Calculated properties

wurtzite ZnSe in P6_3mc, hexagonal by r²SCAN+rVV10 -> shear modulus 29 GPa, Young's modulus 77 GPa; vs measured: ZnSe (F-43m): shear modulus 29.1 GPa, Young's modulus 70.97 GPa
ScTaO4 in C2/m, monoclinic by r2SCAN -> shear modulus 58 GPa, Young's modulus 157 GPa
TiNbAl2 in Cmmm, orthorhombic by r2SCAN -> shear modulus 71 GPa, Young's modulus 181 GPa
Li4TlBiO6 in P2/c, monoclinic by r2SCAN -> shear modulus 24 GPa, Young's modulus 67 GPa
LaSc(BO3)2 in R-3, rhombohedral by r2SCAN -> shear modulus 51 GPa, Young's modulus 138 GPa
CaGd3Tb4N8 in I4/mmm, tetragonal by r2SCAN -> shear modulus 103 GPa, Young's modulus 254 GPa
Sr3PtZr2O9 in P2_1/c, monoclinic by r2SCAN -> shear modulus 84 GPa, Young's modulus 216 GPa
Gd4PdGa12 in Im-3m, cubic by r2SCAN -> shear modulus 59 GPa, Young's modulus 144 GPa